Simulation summary

Compound  Space group  System  experimental value  Theory  Theoretical energy gap [eV]
β-HgS  F-43m  -  HgS (F-43m): optical gap = 0.54 eV (film, absorption edge from transmission and reflection)  PBEsol0  0.5
InFeF₆  P1̄, no. 2  uniaxial strain ∥ [112̄0]: -0.5%  -  HSE06 hybrid DFT  5.1
Cs₂VMnF₆  Fm3̄m, no. 225  with the lattice vectors of Rb₂VMnF₆  -  HSE06 hybrid DFT  4.3
HgN₂  C2/m, no. 12  -  -  HISS  1.5
Sc₃InGa₂N₆  P3m1, no. 156  -  -  GW (G0W0@HSE06)  1.8
Cu₂ZnSiSSe₃  Cm, no. 8  biaxial ε_∥ = +0.8%, (001) plane  -  r2SCAN+D3(BJ)  1.0
bcc tantalum  -  uniaxial [001] strain of +2%, laterally clamped  unstrained Ta (Im-3m): band gap = 0 eV (a metal, no gap)  HISS+SOC  0.0
barium molybdate  I4₁/a, no. 88  with the lattice vectors of PbMoO₄  unstrained BaMoO4 (I41/a): band gap = 4.43 eV (Urbach fit of absorption edge)  DD-RSH-CAM  7.2
BaSrNi4  Immm  -  -  BEEF-vdW  0.0
CdSnSe2  C2/m  -  -  DFT-LDA  0.0
stannite copper cadmium germanium selenide  I4̄2m, no. 121  biaxial ε_∥ = -1.2%, (001) plane  unstrained Cu2CdGeSe4 (I-42m): band gap = 1.29 eV (300 K)  evGW0@r2SCAN  0.5
α-PbO2-type SnO2  Pbcn  +2.4% biaxial strain in the (001) plane, other dimensions held  SnO2 (Pbcn): band gap = 3.74 eV (film, optical transmission)  LAK  2.0
Rh₂CuAl₄  P4/mmm, no. 123  -  -  HSE06 hybrid DFT  0.0
LaAu₂Sn₂  I4/mmm, no. 139  -  -  WC  0.0
NaNiTiS₄  Cm, no. 8  at 2.5 gigapascals  -  HSE06 hybrid DFT  0.0
MgHg₂Zn₂Te₅  R3m, no. 160  with the lattice vectors of CdHg₂Zn₂Te₅  -  MGGAC  1.5
K4Ca2Cd2Bi3Sb  Fmm2  -  -  r2SCAN meta-GGA  0.7
alpha-quartz SiO2  P3221  at 3 GPa  SiO2 (quartz, P3121) at ambient pressure: band gap = 9.0 eV (approximate)  M06-SX  8.6
BeCd₂Te₃  P3m1, no. 156  with the lattice vectors of BeZn₂Te₃  -  rev-vdW-DF2  1.5
monoclinic ZrO2  P21/c  -3.6% uniaxial strain along [010], other dimensions held  unstrained ZrO2 (P21/c): band gap = 5.5 eV  evGW0@r2SCAN  5.9
BeAlSiPN2  Cc  -  -  r2SCAN+D3(BJ)  1.8
strontium orthogermanate  I4/mmm, no. 139  biaxial ε_∥ = +0.5%, (001) plane  -  HSE06 hybrid DFT  4.5
TiMoN₂  Amm2, no. 38  with the lattice vectors of WMoN₂  -  optB86b-vdW  0.0
NaInGeO₄  I4̄, no. 82  -  -  GW (G0W0@HSE06)  5.4